Al<sub>4</sub>AsP<sub>3</sub> in Cm, #8; PBEsol; mean atomic volume 21.0 A^3/atom
MgGeN2 in P3m1; PBEsol; C44 53.76 GPa; ν<sub>H</sub> 0.284; longitudinal wave velocity of the polycrystalline aggregate 7.379 km/s; polycrystalline transverse sound velocity 4.054 km/s; Debye temperature Θ<sub>D</sub> from the average sound velocity 587.2 K
Al<sub>4</sub>TeSe<sub>2</sub>S in P3m1, #156, iodine substitutional on selenium (site 2 of 2), substituted fraction x = 1/8; PBE+D3(BJ) (remark: doubtful: the moment doesn't fit the electron count, so bands are partly filled on this k-mesh); calculated E<sub>gap</sub> (HOMO-LUMO) 0.000 eV
RuTiGe in P4/nmm, #129, (001) facet, slab thickness = 18.2 Å; PBEsol; mean NN distance 2.581 angstrom; z<sub>max</sub> − z<sub>min</sub> of the slab's atomic positions 15.49 angstrom; closest atom–atom distance 2.549 angstrom
SnHfS<sub>3</sub>Se in Cm, #8; PBE+D3(BJ) (remark: doubtful); average DOS within approximately ±0.2 eV of the Fermi level 0.099 states/eV per atom
Bi<sub>2</sub>Li<sub>2</sub>Se<sub>3</sub>S in Imm2, #44, (100) facet, slab thickness = 14.0 Å; PET-OMAD-S (machine-learned potential); surface energy per unit area 0.27 J/m²
Zn<sub>2</sub>SSe in Pmc2<sub>1</sub>, #26, (010) facet, slab thickness = 6.8 Å; Stillinger-Weber (force field); surface energy per unit area 0.86 J/m²
HfSiC<sub>2</sub> in P3m1, #156, aluminum substitutional on silicon (site 1 of 2), substituted fraction x = 1/8; PBE; substitutional energy 0.95 eV
HfTiSi4 in F222, (110) surface, 8.5 Å film; PW91; workfunction 4.13 eV
MoWTe<sub>4</sub> in Cm, #8, ultrathin sheet, 1-layer; RPBE; ionization potential 4.66 eV
Pd<sub>2</sub>LaSb<sub>2</sub> in P4/nmm, #129; PBE; lattice parameter a 4.712 angstrom; lattice parameter c 10.50 angstrom; density ρ 8.484 g/cm^3; mean NN distance 2.816 angstrom; closest atom–atom distance 2.610 angstrom; vs expt.: a = 4.568, c = 10.266 Å (polycrystal)
NiCoSi<sub>4</sub> in P4/mmm, #123, neutral silicon-site vacancy, relative to the pure elements, supercell of 24 atoms; MACE-MPA-0 (machine-learned potential); formation enthalpy 1.56 eV
CuAu-type GaInP<sub>2</sub>; PBE; density ρ 4.342 g/cm^3; mean NN distance 2.450 angstrom; mean separation ⟨d⟩ between indium and its 4 closest neighbors 2.555 angstrom; mean separation ⟨d⟩ between gallium and its 4 closest neighbors 2.415 angstrom
Sb4SeSTe4 in P1; r2SCAN; lattice parameter a 4.202 angstrom; unit-cell edge length b 7.341 angstrom; lattice parameter c 10.92 angstrom
Sc<sub>2</sub>YN<sub>3</sub> in Immm, #71, (001) facet, slab thickness = 14.7 Å; r2SCAN; surface energy per unit area 3.14 J/m²
indium monosulfide in R3m, #160; HSE06@PBE; calculated min. direct gap 1.322 eV; vs expt.: InS (Pnnm): smallest direct gap 2.45 eV (single crystal, 290 K, electroreflectance)